Computed values

Within HSEsol, MgHgCd2Se4 in I-42m, no. 121 is found to have a computed lowest direct bandgap of 1.51 eV, a computed Eg (with SOC) of 1.39 eV, a calculated density of 5.78 g cm⁻³ and a decomposition energy (negative if stable) of 12 meV/atom.

Within r2SCAN+rVV10, LaB2O4Cl in P-1 is found to have a bulk modulus K of 83 GPa.

Cs6Mn3Cl14 in P3 was studied in r2SCAN+U+rVV10 (remark: the magnetic order is undecided), where its net magnetization equals 0.57 Bohr magnetons per atom.

When Fe (Im-3m) is measured, the work function is 4.31 eV (polycrystal). Within DFT-r2SCAN, the (411) surface of bcc Fe in Im-3m is found to have a workfunction of 3.82 eV.

An O_{i} center in Nb3SiC in Cmcm, no. 63 was studied in DFT-r2SCAN, where its O binding energy (one added atom) equals 2.02 eV, its V(host + one O atom) − V(host) equals 7.8 Å³ and its O-induced change in net cell magnetic moment (one atom added) equals 0.00 μB.

Al2TeSe4 in I4/m, no. 87 was studied in r2SCAN+rVV10, where its atomic volume equals 25.9 A^3/atom.

A Zn_{i} center in bismuth oxytelluride (Bi2O2Te) in I4/mmm, no. 139 was studied in the study of a defect (r2SCAN, against HSE06's band edges), where its defect formation enthalpy at mid-gap EF under the growth conditions most favourable to the defect equals 2.12 eV and its ΔEf of the interstitial (EF at mid-gap, μ of the pure element) equals 1.00 eV.

Within DFT-HSE06, Pb2MgO5 in Cmcm, no. 63 is found to have a minimum direct CB1–CB2 splitting near the CBM (HSE06, up to 5 eV) of 2.04 eV.

BaLa17Sc6O36 in P1, no. 1 was studied in DFT-r2SCAN, where its atomic volume equals 16.6 A^3/atom.

Within DFT-HSE06, Ca3ZnV12O32 in C2/m, no. 12 is found to have a formation enthalpy of -2.55 eV/atom.

Within DFT-r2SCAN, Sm2NiRh in P21/m is found to have an atomic volume of 21.5 A^3/atom.

Measurements on ZrC (Fm-3m) find a density of 6.56 g/cm³ (cubic, theoretical density) and a cohesive energy of 7.86 eV per atom (NaCl-type). Within DFT-r2SCAN, cubic zirconium carbide is found to have a calculated density of 6.55 g cm⁻³, a decomposition energy (negative if stable) of -64 meV/atom, a cohesive energy per atom of 7.65 eV/atom and a density of states at the Fermi level of 0.13 per eV per atom.

As2Te2S(0001) in R-3m, no. 166 was studied in r2SCAN+rVV10, where its ionization potential equals 5.02 eV.

Sr5Si2P in I4/mcm, no. 140 was studied in r2SCAN+rVV10, for its lowest face, where its surface energy γ equals 0.59 J/m2 and its electron work function equals 3.11 eV.

V4IrC2 in Cmcm, no. 63 was studied in DFT-r2SCAN, where its shear modulus G equals 112 GPa and its Young's modulus equals 296 GPa.

As measured, CsVOF3 (Pbam) has a volume of 17.16 Å³/atom (150 K, diffraction). CsVOF3 in Pbam was studied in r2SCAN+rVV10, where its atomic volume equals 16.6 A^3/atom.

Within r2SCAN+rVV10, Cs3Hg2MnCl9 in R-3m, no. 166 is found to have a shear modulus G of 9 GPa and a Young's modulus of 24 GPa.

Ba2Sn in Pnma was studied in DFT-r2SCAN (remark: another defect is cheaper), where its energy cost of the most favourable interchange of two atoms of different species equals 3.50 eV.

magnesium cyanamide (MgCN2) in R-3m, no. 166 was studied in the study of doping limits (r2SCAN+rVV10, against HSE06's band edges), where its n-type doping limit (E_CBM − EF) equals 0.74 eV, its VBM-referenced Fermi energy at the hole-doping limit equals 0.99 eV and its larger of the doping-limit offsets EC − E_lim(n) and E_lim(p) − EV equals 0.99 eV.

Within DFT-r2SCAN, Tb4Pt3Zn in Pm, no. 6 is found to have an atomic volume of 22.4 A^3/atom.

Sr7Cu8MgO16 in Cm, no. 8 was studied in r2SCAN+U, where its net magnetization equals 0.00 Bohr magnetons per atom.

Within r2SCANh, Zn11GeMo12O48 in C2, no. 5 is found to have a maximum local moment m_max of 0.41 μB, a μ_0M_s of 0.00 T and a min(E_non-FM) − EFM of -3 meV per magnetic atom.

ZnAl2Se2S2 in C2, no. 5 was studied in r2SCAN+rVV10, where its formation enthalpy equals -1.08 eV/atom.

The (110) surface of Sr3Zr2O7 in I4/mmm was studied in DFT-r2SCAN, where its surface energy σ equals 1.03 J/m2.

Within DFT-r2SCAN, ZrFe15Pt40 in P1, no. 1 is found to have a calculated density of 17.49 g cm⁻³, a decomposition energy (negative if stable) of 83 meV/atom, a cohesive energy per atom of 5.69 eV/atom and a density of states at the Fermi level of 0.65 per eV per atom.

Within DFT-r2SCAN, NbSiSb in P4/nmm, no. 129 is found to have a mean energy for a set of vacant lattice sites of 2.26 eV.

Within r2SCAN+rVV10, La2Sn5 in Cmmm, no. 65 is found to have a calculated density of 7.38 g cm⁻³, a decomposition energy (negative if stable) of -7 meV/atom, a cohesive energy per atom of 4.37 eV/atom and a density of states at the Fermi level of 0.37 per eV per atom.

Within DFT-r2SCAN, Ag8InAl7S16 in I-4, no. 82 is found to have a net magnetization of 0.00 Bohr magnetons per atom.

Within the study of adsorption in HSE06+D4 (starting from r2SCAN+rVV10's structures), the (100) surface of MgCd2Se3 in Cmc21 is found to have a S adsorption energy (HSE06+D4) of 0.81 eV.

A neutral Au vacancy in Na2AuAs in Cmcm (Au-rich) was studied in r2SCAN+rVV10, where its defect formation energy equals 1.35 eV.

A neutral Pd vacancy in Pd13Ga5 in C2/m was studied in DFT-r2SCAN, where its vacancy-induced change in total magnetic moment equals 0.00 μB.

Within DFT-r2SCAN, SrAu10Zn2(012) in Fmmm, no. 69 is found to have a workfunction of 4.66 eV.